Calculated properties

Compound, Symmetry, System, Functional, Remark, Result, experimental value
4H-germanium, -, -0.8% [11-20] uniaxial strain, Tersoff (force field), without LO-TO splitting, highest Γ-point phonon frequency 335 cm^-1, "unstrained Ge (diamond, Fd-3m): highest zone-centre phonon 300.7 cm⁻¹ (single crystal, 298 K, Raman scattering)"
Li2InGaO4, "I-4, no. 82", P = 6 GPa, HSE06 hybrid DFT, -, computed energy gap 4.0 eV, -
CsK3Cl4, "Cmmm, no. 65", "+4.5% (010) biaxial strain, out-of-plane dimension fixed", M11, -, computed energy gap 10.3 eV, -
hydrogen, "I4/mmm, no. 139", P = 1 GPa, HSE06+D3, without LO-TO splitting, highest Γ-point phonon frequency 4354 cm^-1, H2 (P63/mmc) at ambient pressure: highest zone-centre phonon 4150 cm⁻¹ (coherent Raman spectroscopy of the Q1(0) vibron)
lead sulfide, "P2_1/m, no. 11", P = 6 GPa, HSE06 hybrid DFT, without LO-TO splitting, highest Γ-point phonon frequency 283 cm^-1, "PbS (Fm-3m) at ambient pressure: highest zone-centre phonon 65.04 cm⁻¹ (300 K, zone-centre TO phonon)"
SrMgPdZn, R3m, -, DFT (PBEsol), -, electron-phonon resistivity at 300 K 15 micro-ohm cm, -
L12 MnPt3, -, -1.6% equibiaxial strain in (110), HLE17, -, net magnetic moment μ 1.2 μB/atom, "unstrained MnPt3 (Cu3Au type, Pm-3m): saturation moment per atom 1.03 μB (77 K)"
YNbO4, Cmcm, -, HISS, -, computed energy gap 6.7 eV, "YNbO4 (monoclinic fergusonite, C2/c): band gap 4.56 eV (powder, 300 K, diffuse reflectance)"